Computed values

According to PET-OMAD-S (machine-learned potential), Ga4TeSeS2 [Fmm2] (-1% uniaxial strain along [001]) has an energy relative to the unstrained cell of 0.111 meV/atom and a uniaxial stress, positive in tension of -0.209 GPa. According to DFT (LDA), Mn3PtTe4 [No. 12] (in the ferromagnetic phase) has a net magnetic moment of 1.2 μB/atom. According to DFT-PBEsol, La2CdMoO6 [No. 148] (-1% isotropic strain within the (0001) plane) has a volume of 14 Å³/atom. According to DFT-PBEsol, Sr2TiCoO6 [P4/mmm] (+4.5% uniaxial strain along [001], other dimensions held) (remark: doubtful) has an energy relative to the unstrained cell of 16.67 meV/atom. In experiments on NbSe2 (R3m) at ambient pressure, the volume is 21.62 Å³/atom (diffraction). At the PBE+D3(BJ) level, niobium diselenide [No. 160] (at 8 GPa) shows a volume of 19 Å³/atom. At the DFT-r2SCAN level, Zn2SnGeO6 [No. 146] (-1.5% isotropic strain within the (0001) plane) shows a hole mass (harmonic mean over directions) of 2.455 m_e. At the MACE-MPA-0 (machine-learned potential) level, Zr2TiNiSi4 [No. 6] shows a bulk modulus of 129 GPa. According to DFT-PBE, CoPtGeSi [No. 31] has a density of states within about 0.2 eV of the Fermi level of 0.195 states/eV per atom. At the DFT-PBEsol level, ordered Mg0.25Zn0.75S [No. 156] (+1% isotropic strain within the (0001) plane) shows a lattice constant a of 3.870 Å, a lattice constant c of 12.51 Å, a density of 3.567 g/cm³, a mean distance to the nearest neighbour of 2.340 Å, a shortest distance from S to its first shell of neighbours of 2.322 Å and a longest distance from S to its first shell of neighbours of 2.457 Å. In experiments on Zn0.5Mg0.5O (alloy), the band gap is 4.5 eV (film, metastable solid solution). According to AM05, ordered Zn0.5Mg0.5O [No. 129] (using the SnMgO2 cell parameters) has a calculated band gap of 0.6 eV. According to DFT (LDA), sodium metaphosphate [No. 167] (-1.5% isotropic strain within the (0001) plane) has a calculated band gap of 3.4 eV. At the DFT-PBEsol level, HfWCN [P3m1] shows a formation energy of -0.8 eV/atom.